r²SCAN predicts that a neutral Li vacancy (VLi) (next to 1 As, 4 Li and 3 Sb) in As1 Li6 Sb1 in R-3m (32-atom supercell, referenced to the pure elements) (remark: doubtful: it includes the strain energy of another functional's geometry) has an E_f of 0.95 eV. r²SCAN predicts that a (010)-oriented surface of Pt2Mo-type VNi2 (film thickness 7.0 Å) (remark: doubtful: it includes the strain energy of another functional's geometry) has a surface energy σ of 3.15 J/m2. PBEsol predicts that a (100)-oriented surface of Ga3 Zr1 in I4/mmm (film thickness 7.7 Å) has a near-Fermi-level density of states (DOS, window half-width ≈ 0.2 eV) of 0.667 states/eV per atom. PBE predicts that a (100)-oriented surface of Hg2 Sr3 in P4/mbm (film thickness 13.7 Å) (remark: doubtful) has a near-Fermi-level density of states (DOS, window half-width ≈ 0.2 eV) of 0.840 states/eV per atom. SevenNet-0 (machine-learned potential) gives Al2 Ni1 Ru1 in P4/mmm (remark: without LO-TO splitting) a highest Γ-point phonon frequency of 394 cm-1. PBE+D3(BJ) gives Br1 Cu1 Te1 in Fddd a volume of 26.2 A^3/atom. LDA predicts that a (010)-oriented surface of Be3 O4 Zn1 in Amm2 (film thickness 6.8 Å) has an IP of 4.76 eV. Measurements on bulk Ge1 Te1 Zr1 (tetragonal ZrSiS-type (PbFCl-type), P4/nmm) find a band gap of 0 eV (metallic, no gap). HSE06 gives a (100)-oriented surface of Ge1 Te1 Zr1 in P4/nmm (film thickness 11.6 Å) a calculated band gap of 0.17 eV. PBEsol predicts that a neutral Zr-on-Ti antisite (ZrTi) in N2 Ti1 Zr1 in R-3m (28-atom supercell) has an average nearest-neighbor outward relaxation at the defect site of 0.058 Å and a greatest distance moved by any host atom of 0.058 Å. HSE06@PBE gives Nb1 O8 Ta1 Y2 in P1 a calculated max. energy gap near EF of 4.736 eV and a calculated ε(lowest unoccupied) − ε(highest occupied) of 4.736 eV. PBE gives Te substituting for Sb (site 3 of 4) in In5AsSb4 in R3m (25% Te) a unit-cell edge length a of 4.706 Å, a unit-cell edge length c of 57.06 Å, a mean dopant-site bond length (CN = 4) of 2.973 Å and a lattice volume change on a per-atom basis of 3.858 %. Experiment gives Cl6 Cs4 Pb1 (R-3c) an optical gap of 4.17 eV (polycrystal, optical absorption). PW91 gives Cl6 Cs4 Pb1 in R-3c a calculated band gap of 4.27 eV. PBEsol gives a substitutional N impurity at the O site (NO) in Ba2 Mn1 Mo1 O6 in Fm-3m (16.7% N-doped) a total spin moment ms of the cell of 3.944 μ_B and a maximum atom-resolved spin moment of 3.405 μ_B. PBE+D3(BJ) gives a sheet of GaTe in R3m (2 layers) (remark: doubtful) a CBM depth below vacuum of 4.00 eV. PBEsol predicts that a (0001)-oriented surface of Au1 Cu3 O2 in R-3m (film thickness 5.8 Å) has a calculated direct gap Eg,dir of 0.603 eV. PW91 predicts that a (001)-oriented surface of tungsten digermanide in I4/mmm (film thickness 8.2 Å) has a near-Fermi-level density of states (DOS, window half-width ≈ 0.2 eV) of 0.630 states/eV per atom. PET-OMat-S (machine-learned potential) predicts that a substitutional Hf impurity at the Ti site (HfTi) in Ge4 Nb1 Ti1 in C2 (sublattice concentration 1/5) has a substitution energy of -0.09 eV. PBE gives the (001) surface of orthorhombic NiGe in Pnma (5.7 Å film) a near-Fermi-level density of states (DOS, window half-width ≈ 0.2 eV) of 0.553 states/eV per atom. Experimentally, undoped ZrO2 (phase not stated) has a band gap of 5.6 eV (nominal reported gap). PBE predicts that Bi substituting for Zr in rutile-type ZrO2 in P42/mnm (1 in 8) has a calculated max. energy gap near EF of 2.339 eV and a calculated ε(lowest unoccupied) − ε(highest occupied) of 0.000 eV. When the (111) surface of Cu2O (Pn-3m) is measured, the ionisation energy is 5.54 eV (cuprite, simple cubic, (111) face, 300 K, photoemission with 6 eV laser light). vdW-DF-C09 predicts that a (111)-oriented surface of cuprous oxide in Pn-3m (film thickness 5.0 Å) has an IP of 5.33 eV. LDA predicts that In3 O6 Sc1 in R3 (remark: doubtful: it includes the strain energy of another functional's geometry) has an enthalpy of formation of -2.39 eV/atom. Experiment gives bulk MgGeP2 (sphalerite, F-43m) a band gap of 2.0 eV. PBE+D3(BJ) gives a (010)-oriented surface of magnesium germanium phosphide in Pna2_1 (film thickness 16.3 Å) a calculated direct gap Eg,dir of 1.674 eV. PBEsol gives a (010)-oriented surface of O4 Ru1 W1 in Cmmm (film thickness 13.7 Å) a near-Fermi-level density of states (DOS, window half-width ≈ 0.2 eV) of 0.459 states/eV per atom. r²SCAN+rVV10 predicts that a (100)-oriented surface of nadorite (PbSbO2Cl) (film thickness 11.4 Å) (remark: doubtful: it includes the strain energy of another functional's geometry) has a surface energy σ of 0.68 J/m2.